Calculated properties

Experiment gives unstrained Au (Fm-3m) a volume of 16.96 Å³/atom (diffraction). We ran RPBE on 4H-Au (+1.5% uniaxial strain along [0001]) and found that its volume is 18.8 Å^3/atom.
When NiAl (Pm-3m) is measured, the volume is 11.96 Å³/atom (diffraction). When NiAl (Pnma) is calculated with PW91, the volume is 12.3 Å^3/atom.